Computed values

Task: estimate the PW91 result for RhCo (R-3m) (+2% [1-100] uniaxial strain).
Answer: magnetic moment 1.11 μB/atom

When GdMn2Ge2 (I4/mmm) is measured, the saturation moment per atom is 0.62 μB (tetragonal ThCr2Si2-type, 5 K, vibrating sample magnetometry).
Task: estimate the LDA (VWN) result for GdMn2Ge2 (I4/mmm).
Answer: magnetic moment 2.17 μB/atom

Task: estimate the AM05 result for CoPtAgAl (F-43m) (cell parameters taken from RuPtAgAl).
Answer: magnetic moment 0.21 μB/atom

Task: estimate the LAK result for Ti4CrC5 (R-3m) (-0.5% isotropic strain within the (0001) plane).
Answer: magnetic moment 0.16 μB/atom

Task: estimate the PBE result for ZrCrN2 (P-3m1) (remark: not the ground state).
Answer: magnetic moment 0.60 μB/atom

Q: What does PW91 give for Sc2MnS4 (Fd-3m) (-1.6% [001] uniaxial strain)?
A: The magnetic moment is 0.71 μB/atom.

Task: estimate the r2SCAN result for LaMnGe2O7 (Cmme).
Answer: magnetic moment 0.00 μB/atom

Task: estimate the PBE result for Fe3AlSi (Pm-3m).
Answer: magnetic moment 1.10 μB/atom